PBEsol gives neutral Ta_Zr in tetragonal TaZrCu in I4mm (periodic cell with 27 atoms) a density of electronic states g(E) within roughly 0.4 eV on either side of the Fermi level of 0.892 states/eV per atom.

r2SCAN+rVV10 predicts that neutral V_La in tetragonal MgLa2Ni2 in P4/mbm (periodic cell with 30 atoms) has a density of electronic states g(E) within roughly 0.4 eV on either side of the Fermi level of 0.690 states/eV per atom.

Experimentally, bulk TlI (Cmcm) has a band gap of 2.87 eV (single crystal, 2 K, polarised reflectance). HSE06@PBE gives a 2D sheet of yellow thallium iodide (layer count 3) a calculated smallest direct gap of 2.772 eV.

PBEsol predicts that the triclinic Na2LiNi3O6(001) surface in P-1 (film thickness 12.4 Å) has a ⟨d_NN⟩ of 1.952 Å, a distance between the top and bottom atomic planes of the slab of 10.73 Å and a minimum nearest-neighbour distance of 1.854 Å.

HSE06@PBE gives a 2D sheet of triclinic Sn3Se2S4 in P-1 (layer count 2) an EA of 5.01 eV.

PBEsol+U+D3 gives Au substituting for Zn in LiNbO3-type ZnSnO3 in R3c (1 in 8) a net spin magnetization integrated over the cell of 1.074 μB and a maximum local spin moment of 0.497 μB.

AM05 predicts that a neutral Sb vacancy (next to 2 Cd, 6 Na and 1 Sr) in Na2SrCdSb2 in Pmc21 (24-atom cell) (remark: doubtful) has a net spin magnetization integrated over the cell of 0.332 μB and a maximum local spin moment of 0.022 μB.

optB88-vdW predicts that orthorhombic Ta3Nb2Si4C in Imm2 has a density of electronic states g(E) within roughly 0.4 eV on either side of the Fermi level of 0.633 states/eV per atom.

PBE gives tetragonal MnNiZn2 in P4/mmm a total magnetic moment per atom of 0.68 Bohr magnetons per atom.

LDA predicts that monoclinic HfTi2WSi8 in Pm has a unit cell dimension a of 7.003 Å, a lattice constant b of 3.554 Å and a c-axis lattice parameter of 7.062 Å.

MACE-MPA-0+D3(BJ) (machine-learned potential) predicts that a neutral Ga vacancy (4-fold site) in Mg2Ga3AlO8 in Cm (28-atom cell, from the pure elements) has a defect formation enthalpy ΔH_f of 9.16 eV.

r2SCAN+rVV10 predicts that neutral V_Si (site 4 of 5) in orthorhombic Si5Ge4Sn in Imm2 (50-atom supercell, referenced to the pure elements) (remark: doubtful: it includes the strain energy of another functional's geometry) has a defect formation enthalpy ΔH_f of 1.06 eV.